Calculated properties

formula  symmetry  system  theory  remark  result  experimental value
Cu$_2$In  C2/c, no. 15  +1.2% biaxial strain parallel to (010)  CHGNet 0.3.0 (machine-learned potential)  -  cell volume per atom 15.4 Å³/atom  -
BrCClN$_2$Sr$_2$  Cm, no. 8  -  PBEsol  -  cell volume per atom 21.5 Å³/atom  -
AuLaPd$_2$  R3m, no. 160  -  AM05  -  electronic density of states near the Fermi level (within about 0.2 eV) 0.542 states/eV per atom; mean Fermi speed 4.387 10⁵ m/s  -
BaCa$_3$Se$_4$  P4/mmm, no. 123  P = 2 GPa  vdW-DF2  -  theoretical band gap E$_g$ 2.25 eV  -
SiAsS  P-1  +1.2% uniaxial strain along [100]  HSE06+D3  -  cell volume per atom 24.1 Å³/atom  -
Ge$_2$PtZr  P4/nmm, no. 129  -  MACE-MPA-0 (machine-learned potential)  -  lowest Γ-point phonon frequency excluding acoustic modes (imaginary reported as negative) 54.94 1/cm  -
Al$_7$Mo  P2/m, no. 10  -  BEEF-vdW  -  electronic density of states near the Fermi level (within about 0.2 eV) 0.516 states/eV per atom  -
TaZr2TiN4  Cmmm  -  mTASK  -  electronic density of states near the Fermi level (within about 0.2 eV) 0.377 states/eV per atom  -
MgSb$_2$  Pna2$_1$, no. 33  -  PBEsol  -  cell volume per atom 35.6 Å³/atom  -
BaAl2GaSi  I4mm  -  vdW-DF3-opt2  -  electronic density of states near the Fermi level (within about 0.2 eV) 0.434 states/eV per atom  -
RhRu  Pmmn, no. 59  lattice parameters set to RuPt values  PBEsol  -  ρ(300 K) 12.0 μΩ-cm  -
AlPd$_7$  Fm$\bar{3}$m, no. 225  -  EAM (force field)  -  incompressibility 173 GPa  -
Ga$_2$InSb$_3$  Imm2, no. 44  -  r2SCAN  -  lattice parameter a 4.433 Å; unit-cell parameter b 13.30 Å; c 6.277 Å; D$_{calc}$ 5.560 g/cm3; average nearest-neighbor distance ⟨d$_{NN}$⟩ 2.682 Å  -
F$_6$NiW  R$\bar{3}$, no. 148  -  r2SCAN  -  stiffness matrix element C33 99.81 GPa; stiffness matrix element C44 42.37 GPa; maximum atom-resolved spin moment 1.683 μB; Poisson's ratio (Voigt–Reuss–Hill average) 0.237; longitudinal sound velocity v$_l$ (polycrystalline) 3.407 km s⁻¹; polycrystalline transverse sound velocity 2.001 km s⁻¹  -
Hg$_5$PbS$_2$Te$_4$  P3m1, no. 156  lattice parameters set to CdHg$_5$S$_2$Te$_4$ values  HSE06  -  theoretical band gap E$_g$ 0.30 eV  -
monoclinic hafnium(IV) oxide  P2$_1$/c, no. 14  -  PBEsol  -  theoretical minimum direct band gap 4.046 eV  smallest direct gap 5.61 eV (monoclinic, powder, 300 K, diffuse reflectance)
CaB2Te4  Cccm  -  SevenNet-0 (machine-learned potential)  without LO-TO splitting  top zone-centre optical mode 653 1/cm  -
Li2B2STe2Se  C2  -  HSE06  -  theoretical minimum direct band gap 2.315 eV  -
tantalum monoarsenide  I4$_1$md, no. 109  P = 4 GPa  PBEsol  -  cell volume per atom 16.7 Å³/atom  -
TaS2  R-3m  -  r2SCAN+SOC  -  theoretical band gap E$_g$ 0.00 eV  -
CaI$_4$Tl$_2$  C2/m, no. 12  -  PBEsol  -  m$_e$* 0.45 mₑ  -
CoFe$_4$Sn  P4/mmm, no. 123  -  PBEsol  -  theoretical band gap E$_g$ 0.00 eV  -
B8 baria  -  -3% biaxial strain parallel to (11$\bar{2}$0)  sX-LDA  -  theoretical band gap E$_g$ 3.48 eV  unstrained BaO (NaCl structure, Fm-3m): band gap 3.98 eV (2 K, direct, at X)
LuSbI6  C2  -  HSE06+D3(BJ)  without LO-TO splitting  top zone-centre optical mode 167 1/cm  -